ZnSO4·H2O (C2/c) | DFT-PBE | calculated minimum vertical gap between the valence and conduction bands 4.30 eV
potassium hexafluoroantimonate(V) (KSbF6) (R-3m) | DFT-r2SCAN | calculated minimum vertical gap between the valence and conduction bands 6.00 eV
LuLiO2 (P3m1) | DFT-HSE06 | calculated minimum vertical gap between the valence and conduction bands 5.85 eV | crystal density 7.11 g cm⁻³ | formation energy ΔEcp relative to the most competing phases 58 meV per atom
orthorhombic BiSbSe3 | DFT-HSE06 | calculated minimum vertical gap between the valence and conduction bands 1.34 eV
Zn4TlAsSe4 (Imm2) | DFT-HSE06 | calculated minimum vertical gap between the valence and conduction bands 1.07 eV
ZrCu2Cl6 (P-3) | HSE06+D3 | calculated minimum vertical gap between the valence and conduction bands 3.15 eV | crystal density 3.55 g cm⁻³
MnHfO3 (Pnma) | DFT-HSE06 | calculated minimum vertical gap between the valence and conduction bands 4.87 eV
calcium sulphate (CaSO4) (P-43m) | DFT-HSE06 | calculated minimum vertical gap between the valence and conduction bands 7.91 eV
AlMn2RbO6 (P-31m) | DFT-HSE06 | calculated minimum vertical gap between the valence and conduction bands 4.23 eV
HfHgCu2Te4 (P-42m) | DFT-HSE06 | calculated minimum vertical gap between the valence and conduction bands 1.49 eV
ZnF2 (I-42d) | r2SCAN+U | calculated minimum vertical gap between the valence and conduction bands 4.89 eV; vs measured: ZnF2 (P42/mnm): band gap = 7.0 eV
magnesium peroxide (MgO2) (Pnnm) | r2SCAN+rVV10 | calculated minimum vertical gap between the valence and conduction bands 4.16 eV; vs measured: MgO2 (Pa-3): optical gap = 4.41 eV (nanostructure, UV-Vis absorption)